Calculated properties

Al-Sc-Ir-Pt compound AlScIrPt (F-43m) by GGA-PBEsol -> lowest Γ-point phonon frequency excluding acoustic modes (imaginary reported as negative) 106.2 cm^-1
cesium rubidium lithium bromide (CsRbLi₄Br₆) (C2/m), lattice fixed to that of CsRbLi₄Cl₆ by GGA-PBEsol -> computed Eg^dir 4.658 eV
V-Mn-Ga compound VMnGa (I4mm) by MACE-MPA-0 (machine-learned potential) -> atomic volume 13.0 Å3/atom
La-Ga-Al compound LaGa₆Al (P4/mmm) by r²SCAN -> lattice parameter a 4.669 Å, unit-cell edge length c 7.331 Å, D_calc 6.072 g/cm^3, mean nearest-neighbour distance 2.655 Å
titanium tin sulfide (Ti₂SnS₆) (P-3m1) by rVV10 -> compression modulus 40 GPa
palladium copper antimonide (PdCu₄Sb) (F-43m) by HSE -> E_form -0.10 eV/atom
Al-Mo-W-Co compound Al₆MoWCo₄ (I4/mmm) by PBEsol+SOC -> computed band gap 0.00 eV
TaNb2Mo5 (I4/mmm) by PET-OMat-S (machine-learned potential) -> lowest Γ-point phonon frequency excluding acoustic modes (imaginary reported as negative) 122.4 cm^-1
TiNbWN3 (P-6) by MACE-MPA-0 (machine-learned potential) -> E_form -0.92 eV/atom
wurtzite ZnO (P63mc), -3% biaxial strain in the (10-10) plane, other dimensions held by DFT-LDA (remark: without LO-TO splitting) -> maximum zone-center phonon frequency (no LO-TO splitting) 594 cm^-1; vs experiment: unstrained ZnO (P63mc): highest zone-centre phonon 551.7 cm⁻¹ (single crystal, 10 K, inelastic neutron scattering)
Ba3Mn2O8 (R-3m) by GGA-PBEsol -> maximum local spin moment 1.434 μ_B
TiSiC₂ (P6₃mc), (10-10) in-plane biaxial strain of -1.5% by MACE-MPA-0 (machine-learned potential) -> E(ε) − E(0) 3.540 meV atom⁻¹, mean in-plane stress (negative in compression) -3.388 GPa